r2SCAN+U run on bavsiite (VBaSi2O7) finished: calculated smallest valence-to-conduction band separation at the same k-point = 2.53 eV
HSE06 hybrid DFT run on spinel zinc gallate finished: calculated smallest valence-to-conduction band separation at the same k-point = 4.60 eV, ρ_calc = 6.17 g cm⁻³, decomposition energy ΔEd (compound minus competing phases) = -51 meV/atom [experimental value: density 6.1544 g/cm³]
HSE06 hybrid DFT run on MnK4O4 (No. 2) finished: calculated smallest valence-to-conduction band separation at the same k-point = 2.67 eV
r2SCANh run on Hf2Ba3O7 (No. 139) finished: calculated smallest valence-to-conduction band separation at the same k-point = 5.08 eV, calculated SOC-corrected band gap = 4.99 eV, ρ_calc = 7.74 g cm⁻³, decomposition energy ΔEd (compound minus competing phases) = -1 meV/atom
HSE06 hybrid DFT run on Rb2GeBr2F4 (No. 139) finished: calculated smallest valence-to-conduction band separation at the same k-point = 5.16 eV
HSE06 hybrid DFT run on kesterite-type copper magnesium tin sulfide finished: calculated smallest valence-to-conduction band separation at the same k-point = 1.54 eV [experimental value: Cu2MgSnS4 (I-4): band gap 1.55 eV (film, optical absorption)]
HSE06 hybrid DFT run on calcium zirconate (CaZrO3) (No. 161) finished: calculated smallest valence-to-conduction band separation at the same k-point = 6.18 eV, calculated SOC-corrected band gap = 6.04 eV
HSE06 hybrid DFT run on alpha-germanium telluride finished: calculated smallest valence-to-conduction band separation at the same k-point = 0.98 eV
HSE06 hybrid DFT run on ScBiSe3 (No. 11) finished: calculated smallest valence-to-conduction band separation at the same k-point = 1.90 eV
HSE06 hybrid DFT run on InSe3 (P1) finished: calculated smallest valence-to-conduction band separation at the same k-point = 1.74 eV, ρ_calc = 4.54 g cm⁻³, decomposition energy ΔEd (compound minus competing phases) = 50 meV/atom
HSE06 hybrid DFT run on rock-salt lead polonide finished: calculated smallest valence-to-conduction band separation at the same k-point = 0.68 eV, calculated SOC-corrected band gap = 0.00 eV, ρ_calc = 9.43 g cm⁻³, decomposition energy ΔEd (compound minus competing phases) = -153 meV/atom [experimental value: density 9.6 g/cm³ (halite)]
r2SCANh run on spinel Rh2CdO4 finished: calculated smallest valence-to-conduction band separation at the same k-point = 2.28 eV, ρ_calc = 7.55 g cm⁻³, decomposition energy ΔEd (compound minus competing phases) = -75 meV/atom
HSE06 hybrid DFT run on Ag4SiO4 (P42/n) finished: calculated smallest valence-to-conduction band separation at the same k-point = 2.41 eV, calculated SOC-corrected band gap = 1.84 eV
HSE06 hybrid DFT run on Ag2BeSiTe4 (I-4) finished: calculated smallest valence-to-conduction band separation at the same k-point = 1.86 eV
HSE06 hybrid DFT run on Cu2C6N5H4Br (No. 9) finished: calculated smallest valence-to-conduction band separation at the same k-point = 2.56 eV
HSE06 hybrid DFT run on V2TiO4 (No. 65) finished: calculated smallest valence-to-conduction band separation at the same k-point = 1.38 eV
HSE06 hybrid DFT run on Ruddlesden-Popper strontium orthotitanate finished: calculated smallest valence-to-conduction band separation at the same k-point = 3.72 eV
HSE06 hybrid DFT run on ScYSe3 (No. 62) finished: calculated smallest valence-to-conduction band separation at the same k-point = 2.37 eV
HSE06+D3 run on MgB4 (Pnma) finished: calculated smallest valence-to-conduction band separation at the same k-point = 1.21 eV, ρ_calc = 2.62 g cm⁻³, decomposition energy ΔEd (compound minus competing phases) = 1 meV/atom [experimental value: density 2.495 g/cm³ (pycnometry)]
HSEsol run on Ag2CuTaTe4 (P-42m) finished: calculated smallest valence-to-conduction band separation at the same k-point = 2.25 eV, calculated SOC-corrected band gap = 1.68 eV, ρ_calc = 6.73 g cm⁻³, decomposition energy ΔEd (compound minus competing phases) = -2 meV/atom
HSE06 hybrid DFT run on TiZr3O8 (No. 121) finished: calculated smallest valence-to-conduction band separation at the same k-point = 5.22 eV, calculated SOC-corrected band gap = 5.12 eV
r2SCAN meta-GGA run on xenotime-type lutetium arsenate finished: calculated smallest valence-to-conduction band separation at the same k-point = 4.71 eV
HSE06 hybrid DFT run on DyTiSbO6 (Pna21) (remark: 4f levels left out) finished: calculated smallest valence-to-conduction band separation at the same k-point = 4.52 eV, calculated SOC-corrected band gap = 4.44 eV
HSE06 hybrid DFT run on B1 indium nitride finished: calculated smallest valence-to-conduction band separation at the same k-point = 1.82 eV [experimental value: InN (P63mc): band gap 0.7 eV (approximate)]
HSE06 hybrid DFT run on InYSe3 (No. 62) finished: calculated smallest valence-to-conduction band separation at the same k-point = 1.33 eV
r2SCAN+rVV10 run on ZnMgGe2As4 (No. 82) finished: calculated smallest valence-to-conduction band separation at the same k-point = 0.82 eV
HSE06 hybrid DFT run on ZrHf2N4 (No. 62) finished: calculated smallest valence-to-conduction band separation at the same k-point = 2.01 eV, ρ_calc = 9.83 g cm⁻³, decomposition energy ΔEd (compound minus competing phases) = -5 meV/atom
HSE06 hybrid DFT run on Ho2O2Se (No. 164) (remark: 4f levels left out) finished: calculated smallest valence-to-conduction band separation at the same k-point = 3.25 eV
HSE06 hybrid DFT run on MnMg3S4 (No. 215) finished: calculated smallest valence-to-conduction band separation at the same k-point = 3.99 eV
HSE06 hybrid DFT run on moganite (SiO2) (C2/c) finished: calculated smallest valence-to-conduction band separation at the same k-point = 8.02 eV [experimental value: SiO2 (P42/mnm): optical gap 8.75 eV (single crystal, 290 K, optical absorption threshold)]
r2SCAN0 run on CaKBO3 (No. 15) finished: calculated smallest valence-to-conduction band separation at the same k-point = 6.31 eV, ρ_calc = 2.88 g cm⁻³, decomposition energy ΔEd (compound minus competing phases) = -13 meV/atom
r2SCANh run on CsBa2Ta3O10 (P4/mmm) finished: calculated smallest valence-to-conduction band separation at the same k-point = 3.66 eV, calculated SOC-corrected band gap = 3.27 eV, ρ_calc = 7.42 g cm⁻³, decomposition energy ΔEd (compound minus competing phases) = -5 meV/atom